Compound	Symmetry	Method	Static dielectric constant κ	measured
Cs2Pt3Se6U	Fmmm	r2SCAN+rVV10 and PBEsol+U	13	-
ordered SnSe0.5S1.5	Cm	r2SCAN and r2SCAN+rVV10	14	-
La3MoO6	R-3	r2SCAN+U and HSE06	15	-
Cs2PtC2	P-3m1	r2SCAN	14	-
DyNaSe2	R-3m	r2SCAN and r2SCAN+rVV10	13	-
AlCrO8W2	P2/c	r2SCAN+U and HSE06	18	-
CMnO3	P2/c	r2SCAN+U and HSE06	9	CMnO3 (rhodochrosite, R-3c): static permittivity = 6.77 (natural mineral)
CoSn2O5	Cmcm	r2SCAN+U and PBEsol+U	10	-
As4BaSr2	Fdd2	r2SCAN and r2SCAN+rVV10	16	-
trigonal F6GeK2	-	r2SCAN	6	-
C2H12F6N2O6P2U2	P-1	r2SCAN+rVV10 and HSE06	9	-
antifluorite Be2C	-	r2SCAN	14	-
Mn3O8Zn2	C2/m	r2SCAN+U and HSE06	14	-
Sc2CF2	P-3m1	r2SCAN and r2SCAN+rVV10	24	-
Hf2Ni2InSb	I-42d	r2SCAN	25	-
BaNb2O11P2	R-3c	r2SCAN	26	-
B12ClCs3H12	R-3m	r2SCAN	6	-
GaS	R-3m	r2SCAN and r2SCAN+rVV10	8	GaS (P63/mmc): static permittivity = 8.63 (average over crystal directions)
CsGaS2-mC16	C2/c	r2SCAN and r2SCAN+rVV10	7	-
Cs4KLiGa2F12	R-3m	r2SCAN	7	-
Ba4HfO6	R-3c	r2SCAN	25	-
NNiOSc	P4/mmm	r2SCAN and PBEsol+U	27	-
Ca2O6TaV	P-1	r2SCAN+U and HSE06	24	-
Nd5O4(TeO3)2Cl3	C2/m	r2SCAN	18	-